Compound & Symmetry & Functional & Volume [Å³ per atom] & observed \\
\hline
NiB & Cmcm & r²SCAN & 7.9 & volume 8.02 Å³/atom (diffraction) \\
AuInNi$_2$ & No. 225 & r²SCAN & 14.4 & - \\
Hf$_2$Se$_3$Te$_3$ & No. 6 & BEEF-vdW & 28.0 & - \\
Cu3Ge & Pm-3m & r²SCAN & 12.4 & - \\
CHf$_2$Zn & No. 194 & PET-MAD-S 1.6 (machine-learned potential) & 16.0 & - \\
Si$_6$TaTi$_2$ & No. 21 & PBEsol & 14.0 & - \\
CdSb$_4$Sn$_2$Sr$_2$Zn & No. 8 & r²SCAN & 30.7 & - \\
Be$_2$CaN$_2$ & No. 140 & HSE06 & 10.5 & volume 10.64 Å³/atom (diffraction) \\